We ran HSE06 on trigonal CaGeCl₆ (space group P312) and found that its calculated least direct gap is 3.89 eV.

When the (001) surface plane of tetragonal Ti₂Na₂As₂H (space group I4/mmm) is calculated with r2SCAN+rVV10, the surface energy is 0.38 J/m².

We ran VASP (PBEsol with hybrid band edges) on Zn-doped GaSb (10^20.53 cm⁻³) grown at 700 °C with an anion share of 0.8 (remark: in holes, at the solubility limit) and found that its log10 of the doping limit per cm³ is 20.43.

When AlAs (1.05 µm, 1e15 cm⁻³ doping) is calculated with PBEsol, the energy above the binaries is 0.0 meV per atom.

We ran r2SCAN on Ra2P2O7 (space group Pnma) and found that its hole self-trapping energy is 0.95 eV and its depth of the self-trapped hole's level is 2.37 eV.

We ran r2SCAN on orthorhombic PdNa₂As₂ (space group Cmcm) and found that its density is 4.40 g/cm³ and its cohesive energy is 2.93 eV/atom.

We ran our DFT code (r2SCAN) on cation-initiated Al₄AsSb₃ on GaSb under +0.9% strain (remark: positive if it keeps its carrier in the second material) and found that its valence band offset is 0.415 eV and its conduction band offset is 0.258 eV.

When silicon containing 10^19.25 gallium atoms per cm³ and grown at 900 °C is calculated with our DFT code (r2SCAN), the log10 of the holes per cm³ is 19.25, the log10 of the solubility per cm³ is 20.09 and the supersaturation is -0.329 eV.

We ran r2SCAN+rVV10 on monoclinic ZrTl₂S₃ (space group P2₁/m) and found that its energy of formation is -1.18 eV per atom.

We ran r2SCAN on the (21-30) surface plane of hexagonal PdLi₂ (space group P6/mmm) and found that its work function is 3.16 eV.

In experiments on LaOBr (P4/nmm), the band gap is 5.35 eV (powder, diffuse reflectance). We ran HSE06 on LaOBr (space group P4/nmm) and found that its calculated least direct gap is 5.23 eV.

When Na2Bi3Te6 (space group R-3m) is calculated with r2SCAN, the energy of formation is -0.48 eV per atom.